DFT results

## calcium ferrite-type CaAl2O4 in Pnma
r2SCAN0 results
electronic permittivity: 3.14
lowest optical vibration at Γ: 152 cm⁻¹
highest vibration at Γ, with the longitudinal shift: 842 cm⁻¹

## ScTiN2 in I41/amd, spin-orbit: if heavy
phonons alone in r2SCAN, at 300 K results
phonon-limited resistivity at 300 K in r2SCAN, with any correction for spin-orbit coupling: 23.00 μΩ cm
mean free path of electrons at 300 K in r2SCAN, with any correction for spin-orbit coupling: 4.8 nm

## hcp Ru
r2SCAN, with independent particles results
film's extinction coefficient k at 193 nm: 2.73
film's refractive index n at 193 nm: 0.75
thickness for an optical density of 3 at 193 nm: 41 nm

## CsAgZrTe3 in P21/m
r2SCAN+rVV10 results
shear modulus: 13 GPa
Young's modulus: 33 GPa

## ZrNi2Be3 in P6/mmm, hexagonal
r2SCAN+rVV10, for the best-conducting or the mean polarisation results
remark: above a zero of ε1 at 4.23 eV that is too damped to count
energy of the lowest plasmon for the best-conducting or the mean polarisation: 18.37 eV

## Dy2NiPtO6 in P21/c, temperature: 300
Boltzmann equation in PET-OMat, on a structure that the potential relaxed and DFT didn't results
remark: without scattering by spins
mean lattice thermal conductivity at 300 K by the Boltzmann equation in a learned potential: 3.38 W/(m K)
lattice thermal conductivity in its best direction at 300 K by the Boltzmann equation in a learned potential: 3.89 W/(m K)
lattice thermal conductivity in its worst direction at 300 K by the Boltzmann equation in a learned potential: 3.05 W/(m K)
mean lattice thermal conductivity with one isotope of each element at 300 K by the Boltzmann equation in a learned potential: 3.39 W/(m K)
lattice thermal conductivity along a at 300 K by the Boltzmann equation in a learned potential: 3.11 W/(m K)
lattice thermal conductivity along b at 300 K by the Boltzmann equation in a learned potential: 3.89 W/(m K)

## PbZrS3 in Pnma
HSE06+D3 results
calculated least direct gap: 1.69 eV
calculated band gap with spin-orbit coupling: 1.65 eV
density: 5.83 g/cm³
energy above competing phases: -24 meV/atom

## Sr3Mo2O9 in C2/c, monoclinic
HSE06 hybrid DFT results
calculated least direct gap: 4.03 eV
calculated band gap with spin-orbit coupling: 4.02 eV
density: 5.40 g/cm³
energy above competing phases: 52 meV/atom

## SnV4O12 in P-1, triclinic, temperature: 300
Boltzmann equation in r2SCAN+rVV10 results
mean lattice thermal conductivity at 300 K by the Boltzmann equation in r2SCAN: 3.38 W/(m K)
lattice thermal conductivity in r2SCAN with dispersion forces at 300 K in the worst direction: 2.19 W/(m K)
ratio of the best direction's lattice thermal conductivity to the worst's at 300 K by the Boltzmann equation in r2SCAN: 2.07
mean width of the phonons, as a share of their frequency, at 300 K by the Boltzmann equation in r2SCAN: 4.18 %
share of the lattice thermal conductivity that is tunnelling between modes at 300 K by the Boltzmann equation in r2SCAN: 18.41 %

## Zn3BeTe4 in I-42m, tetragonal
r2SCAN meta-GGA results
electronic permittivity by r2SCAN: 7.60

## Th7Ir3 in P63mc, hexagonal
phonons alone in r2SCAN, at 300 K results
mean free path of electrons at 300 K in r2SCAN: 1.1 nm

## CrPt6Al in P4/mmm, tetragonal
r2SCAN meta-GGA results
net moment: 0.38 μB per atom

## InAsSe in C2/m
vdW-DF-cx results
calculated band gap: 0.00 eV

## HgCdTe2 in R3m
HSE06 hybrid DFT results
calculated least direct gap: 0.59 eV

## Mg30NbVO32 in P4/mmm, tetragonal
Boltzmann equation in r2SCAN+U results
mean width of the phonons, as a share of their frequency, at 300 K by the Boltzmann equation in r2SCAN+U: 0.81 %

## As2Te2S in P21/c, monoclinic, temperature: 300
r2SCAN+rVV10 results
lattice thermal conductivity along c at 300 K by the Boltzmann equation in r2SCAN: 3.03 W/(m K)

## CaSc2Te4 in C2/m, monoclinic
HSE06 hybrid DFT results
calculated band gap: 1.20 eV

## orthorhombic BaSi2 in Pnma, orthorhombic
r2SCAN meta-GGA results
Debye mean of the sound speeds: 2.64 km/s
highest sound speed in any direction: 4.27 km/s
lowest sound speed in any direction: 2.07 km/s
acoustic impedance of a polycrystal: 14.9 MRayl
least lattice thermal conductivity at 300 K by Cahill's model: 0.49 W/(m K)

## Ba4Nb2O9 in P63/m, hexagonal
r2SCAN meta-GGA results
density: 5.49 g/cm³
energy above competing phases: -5 meV/atom
cohesive energy: 6.25 eV/atom

## Tl2B12H12(302) surface in Fm-3, cubic
r2SCAN+rVV10 results
remark: perhaps lowered by a distortion
surface energy: 0.20 J/m²

## Na2SnS2 in Pbcn
HSE06 hybrid DFT results
calculated band gap: 2.89 eV

## LiGaO2(010) surface in Pna21, orthorhombic
r2SCAN+rVV10 results
surface energy: 1.57 J/m²

## MgCdGe2P4 in I-4, tetragonal
r2SCAN+rVV10 results
density: 3.83 g/cm³
energy above competing phases: 5 meV/atom
cohesive energy: 3.46 eV/atom

## Sc2In2S in R-3m, rhombohedral
r2SCAN meta-GGA results
resistivity at 300 K of a square wire 8 nm wide in r2SCAN, with any correction for spin-orbit coupling: 71.9 μΩ cm
Drude lifetime of the electrons at 300 K in r2SCAN, with any correction for spin-orbit coupling: 3.7 fs
phonon-limited resistivity at 77 K by Ziman's formula in r2SCAN, with any correction for spin-orbit coupling: 15.54 μΩ cm
plasma energy in r2SCAN, with any correction for spin-orbit coupling: 4.46 eV
rise of the phonon-limited resistivity with temperature at 300 K: 0.340 % per K
ratio of the highest to the lowest resistivity by direction in r2SCAN, with any correction for spin-orbit coupling: 1.56

## Mg7Si8O22(O2) in C2/m, monoclinic
HSE06 hybrid DFT results
calculated band gap: 5.68 eV

## SrCaTl in Pnma, (201) surface
DFT (PBEsol) results
surface energy: 0.60 J/m²

## MgSc2S3 in P-3m1, trigonal
r2SCAN meta-GGA results
energy of formation: -1.95 eV per atom

## TmYO3 in C2, monoclinic
r2SCAN meta-GGA results
energy of formation: -3.94 eV per atom

## Li2SiO3 in Cmc21, orthorhombic
GW (G0W0 from r2SCAN) results
calculated band gap: 8.98 eV

## Ra5Nb4O15 in P-3m1, trigonal
r2SCAN meta-GGA results
electronic permittivity by r2SCAN: 4.61

## Tl2Mn3S6 in C2/m, monoclinic
time-dependent r2SCAN results
main peak of electron energy loss by TDDFT: 20.1 eV

## Ni2SiO4 in Pnma
r2SCAN meta-GGA results
largest atomic moment: 1.67 μB
magnetisation: 0.00 T
lead of parallel spins over the best other order: -7 meV per magnetic atom
experimental value: ordered moment 2.08 μB (for Ni, the larger of two sites' moments, at 2 K, by neutron diffraction, on a powder)